Computed values

We ran HSE06@PBE on distorted antiperovskite Ca3NAs and found that its calculated electronic band gap is 1.9 eV.
When a (11-20) film of KYF4 (about 8 Å thick (on the ordered crystal's own axes)) is calculated with LDA, the calculated electronic band gap is 6.3 eV.
When a 2D sheet of NiTiCl6 [R3] (2-layer) is calculated with rev-vdW-DF2, the calculated electronic band gap is 1.2 eV.
Experimentally, WSi2 (hexagonal, P6222) has a band gap of 0.4 eV (film, from temperature dependence of resistivity, resistivity versus temperature). When the (11-20) surface of hexagonal WSi2 [P6222] (9.9 Å film) is calculated with LDA, the calculated electronic band gap is 0.0 eV.
We ran r²SCAN on ScIn3N4 [Pm-3m] and found that its calculated electronic band gap is 0.6 eV.
We ran HSE06@PBE on the (001) surface of Na2Be2O3 [P21/c] (4.9 Å film) and found that its calculated electronic band gap is 4.5 eV.
We ran r²SCAN on the TiNbCu2 (100) surface [P2/m] (d_slab = 4.8 Å) and found that its calculated electronic band gap is 0.0 eV.
We ran HSE06 on Al2NP [Pmc21] and found that its calculated electronic band gap is 1.4 eV.
We ran PW91 on Ga2NAs [P3m1] and found that its calculated electronic band gap is 0.0 eV.
We ran rSCAN on GaAlNP [P3m1] and found that its calculated electronic band gap is 0.0 eV.
We ran PBEsol on KNaF2 [R-3m] and found that its calculated electronic band gap is 6.1 eV.
Experimentally, bulk LiI (Fm-3m) has a band gap of 6.0 eV. When the NaCl-type LiI (110) surface (d_slab = 4.2 Å) is calculated with LDA, the calculated electronic band gap is 3.7 eV.
When a 2D sheet of Sn3ZnO4 [Pmm2] (2-layer) is calculated with HSE06@PBE, the calculated electronic band gap is 1.7 eV.
We ran HSE06@PBE on the wolframite-type InNbO4 (001) surface (d_slab = 10.4 Å) and found that its calculated electronic band gap is 4.3 eV.
When the CuAl5 (100) surface [Cmmm] (d_slab = 7.9 Å) is calculated with PBEsol, the calculated electronic band gap is 0.0 eV.
When the RhAuPb4 (100) surface [I422] (d_slab = 7.0 Å) is calculated with PBE, the calculated electronic band gap is 0.0 eV.
We ran HSE06@PBE on the Li2NbBiO6 (11-20) surface [R-3] (d_slab = 10.4 Å) and found that its calculated electronic band gap is 2.4 eV.
When bulk HfO2 (monoclinic, P21/c) is measured, the band gap is 5.54 eV (single crystal, optical measurement quoted from earlier work). We ran PBE on the anatase HfO2 (001) surface [I41/amd] (d_slab = 13.1 Å) and found that its calculated electronic band gap is 3.6 eV.
As measured, BN (hexagonal, P63/mmc) has a band gap of 5.9 eV. When BN [Fmm2] is calculated with HSE06@PBE, the calculated electronic band gap is 4.6 eV.
Experimentally, Ba0.5Sr0.5TiO3 (alloy, Pm-3m) has an optical gap of 3.05 eV (film, spin-coated at 5500 rpm on Si(100), annealed 850 C, reflectance Tauc plot). We ran PBEsol+U on BaSrTi2O6 [Amm2] and found that its calculated electronic band gap is 2.2 eV.
Experimentally, bulk SiC (β, sphalerite, F-43m) has a band gap of 2.3 eV (298 K). We ran LDA on the 3C-SiC (110) surface [F-43m] (H-capped slab of thickness 7.8 Å) and found that its calculated electronic band gap is 2.0 eV.
As measured, bulk Y2C (R-3m) has a band gap of 0 eV (metallic, no gap). When the Y2C electride (11-20) surface [R-3m] (d_slab = 10.7 Å) is calculated with PBEsol, the calculated electronic band gap is 0.0 eV.
We ran HSE06 on AlB3P4 [P-43m] and found that its calculated electronic band gap is 1.7 eV.
We ran SCAN on NaLiTaNbS6 [R3] and found that its calculated electronic band gap is 1.5 eV.
We ran rev-vdW-DF2 on TaNbRu2 [P2/m] and found that its calculated electronic band gap is 0.0 eV.
When a (100) surface slab of ZrO2 (approximately 8 Å thick, with S on the outermost O sites) is calculated with PBEsol, the calculated electronic band gap is 1.3 eV.
When ScSn3 [P63/mmc] is calculated with PBEsol, the calculated electronic band gap is 0.0 eV.
We ran PBE on a 2D sheet of BiSb3Se2Te3S and found that its calculated electronic band gap is 0.6 eV.
We ran PBE on the (010) surface of SrPb [Cmcm] (12.4 Å film) and found that its calculated electronic band gap is 0.0 eV.
When the SiSn (010) surface [Cm] (H-capped slab of thickness 8.4 Å) is calculated with AM05, the calculated electronic band gap is 1.0 eV.
When the half-Heusler MnNiAs (110) surface (d_slab = 6.0 Å) is calculated with LDA, the calculated electronic band gap is 0.0 eV.
When Ni3Sn2Bi2 [C2/m] is calculated with r²SCAN, the calculated electronic band gap is 0.0 eV.